Calculated properties

triclinic Si3GeN4O2 (P1, no. 1)
functional: SevenNet-0+D3(BJ) (machine-learned potential)
volume: 12.3 Å³ per atom

cubic AlIn3N4 (P-43m, no. 215), cadmium substitutional on aluminum (CdAl), substituted fraction x = 1/4
functional: DFT (LDA)
remark: doubtful: it includes the strain energy of another functional's geometry
substitution energy: 5.22 eV

Al (111), 11.7 Å slab
functional: DFT-r2SCAN
work function: 4.16 eV
measured: work function = 4.25 eV (fcc, (111) face)

Ga2TeSe, two-dimensional crystal
functional: DFT-PBEsol
mean distance to the nearest neighbour: 2.504 Å
height between the outermost atoms: 5.125 Å
lattice constant a: 6.753 Å
mean distance from Se to its 3 nearest neighbours: 2.482 Å
mean distance from Te to its 3 nearest neighbours: 2.653 Å

hexagonal Mg3ZnS4 (P-6m2, no. 187), indium substitutional on zinc (InZn), substituted fraction x = 1/4
functional: HSEsol
computed widest gap near the Fermi level: 1.675 eV
computed gap between filled and empty levels: 0.000 eV

hexagonal CoAg (P-6m2, no. 187)
functional: PET-OMat-S (machine-learned potential)
shear modulus (Hill average): 43.21 GPa
Young's modulus (Hill average): 116.2 GPa
elastic constant C11: 205.7 GPa
elastic constant C12: 119.2 GPa
elastic constant C13: 69.21 GPa
elastic constant C33: 203.1 GPa

tetragonal CuSnO2 (P4mm, no. 99), two-dimensional crystal, 1L nanosheet
functional: r2SCAN+D3(BJ)
density of states within about 0.2 eV of the Fermi level: 0.217 states/eV per atom

YInH6O6 (P-6)
functional: SevenNet-l3i5+D3(BJ) (machine-learned potential)
shear modulus (Hill average): 8.19 GPa
Young's modulus (Hill average): 23.50 GPa
highest zone-centre vibration of the computed cell: 3700 cm⁻¹
Poisson's ratio (Hill average): 0.434

monoclinic SnSiO4 (P2, no. 3)
functional: MACE-MPA-0 (machine-learned potential)
volume: 15.9 Å³ per atom

orthorhombic K2Ag8Te3Se3 (Pmm2, no. 25)
functional: MACE-MPA-0 (machine-learned potential)
energy of formation: -0.33 eV per atom

rutile CrO2 (P42/mnm), (100) surface, 6.7 Å film
functional: DFT-PBE
net moment: 0.67 μB per atom

Sc2InN3, slab model of the (001) surface, approximately 10 Å thick, {110} in cubic notation, with aluminum replacing the outermost scandium
functional: DFT-PBE
electron affinity: 4.76 eV